{"compound": "Al2Ga6Se7Te", "space_group": "No. 156", "system": "pressure: 2 GPa", "method": "PBE+D3(BJ)", "average volume per atom [Å³ per atom]": 23.9}
{"compound": "SnSi3Ge4", "space_group": "R3m", "system": "-2.4% biaxial strain in the (10-10) plane", "method": "PBEsol", "average volume per atom [Å³ per atom]": 22.7}
{"compound": "SeTe5Zn6", "space_group": "No. 156", "system": "uniaxially strained by +1% along [1-100]", "method": "Stillinger-Weber (force field)", "average volume per atom [Å³ per atom]": 27.5}
{"compound": "B4VY", "space_group": "No. 47", "method": "PBEsol", "average volume per atom [Å³ per atom]": 9.7}
{"compound": "rock salt lanthanum mononitride", "system": "biaxial ε∥ = +3%, (001) plane", "observed": "unstrained LaN (Fm-3m): volume = 18.50 Å³/atom (diffraction)", "method": "PBEsol+SOC", "average volume per atom [Å³ per atom]": 18.8}
{"compound": "As4CdIn4S", "space_group": "No. 160", "method": "MACE-MPA-0 (machine-learned potential)", "average volume per atom [Å³ per atom]": 29.1}
{"compound": "TaMo3Se8", "space_group": "P-6m2", "system": "-1.6% biaxial strain in the (0001) plane", "method": "GFN1-xTB (tight binding)", "average volume per atom [Å³ per atom]": 19.3}
{"compound": "niobium(IV) oxide", "space_group": "No. 141", "system": "biaxial ε∥ = +1.5%, (001) plane", "observed": "unstrained NbO2 (I41/a): volume = 11.72 Å³/atom (diffraction)", "method": "PBE", "average volume per atom [Å³ per atom]": 12.4}
{"compound": "Cd4Hg2SSe5", "space_group": "P3m1", "system": "+0.5% uniaxial strain along [0001]", "method": "r²SCAN", "average volume per atom [Å³ per atom]": 28.6}
{"compound": "Ca2O6SnTi", "space_group": "No. 25", "method": "r²SCAN", "average volume per atom [Å³ per atom]": 12.5}
{"compound": "PbSSnTe", "space_group": "No. 160", "system": "biaxial ε∥ = +1.2%, (0001) plane", "method": "PBEsol", "average volume per atom [Å³ per atom]": 28.5}
{"compound": "N5Sc4Y", "space_group": "No. 166", "method": "PBE", "average volume per atom [Å³ per atom]": 12.2}